Calculated properties

Ba₂CdIn₇ (P4̄m2) / mBEEF / cell volume per atom 30.0 A^3/atom
Ag₂GeSSe₂ (Cmc2₁) / DFT (PBEsol) / cell volume per atom 23.6 A^3/atom
Cd2ZnS2Te (P3m1), +1.5% uniaxial strain along [1-100] / PET-OMat-S (machine-learned potential) / cell volume per atom 27.4 A^3/atom
Pb₂Ge₃ (R3m) / DFT (PBEsol) / cell volume per atom 29.8 A^3/atom
Cu₇Cd (Fm3̄m) / OFR2 / cell volume per atom 12.4 A^3/atom
β-CuCNS (R3m), +1.6% axial strain in the [112̄0] direction / hybrid DFT (HSE06) / cell volume per atom 18.1 A^3/atom; vs lab value: unstrained CuCNS (Pbca): volume = 16.53 Å³/atom (diffraction)
AgC₄N₃ (Ima2) / r2SCAN+D3(BJ) / cell volume per atom 14.9 A^3/atom
VW₃Se₈ (Pmm2), -0.5% (010) biaxial strain / rev-vdW-DF2 / cell volume per atom 20.2 A^3/atom
Cu₈Ga (I4/mmm) / DFT (r2SCAN) / cell volume per atom 11.8 A^3/atom
Ca₂OsBiO₆ (R3̄), -3% (0001) biaxial strain / hybrid DFT (HSE06) (remark: doubtful: two programs disagree under PBEsol) / cell volume per atom 13.4 A^3/atom
RbClF₆ (R3̄m) / DFT (r2SCAN) / cell volume per atom 15.7 A^3/atom
C6H10N22O4 (P-1) / PET-OMAD-S+D3(BJ) (machine-learned potential) / cell volume per atom 9.9 A^3/atom; vs lab value: volume = 10.11 Å³/atom (173 K, diffraction)
PdNi₃Au₃In₃ (P3m1), -0.8% (0001) biaxial strain / DFT (PBEsol) / cell volume per atom 16.7 A^3/atom
Al₅N₄As (R3̄m) / hybrid DFT (HSE06) / cell volume per atom 10.2 A^3/atom
C₁₈H₈N₄O₂ (C2/m), +1% axial strain in the [100] direction / SevenNet-0+D3(BJ) (machine-learned potential) / cell volume per atom 9.4 A^3/atom; vs lab value: unstrained C18H8N4O2 (C2/m): volume = 10.04 Å³/atom (296 K, diffraction)
C26H12Se8 (P-1) / r2SCAN+D3(BJ) / cell volume per atom 13.7 A^3/atom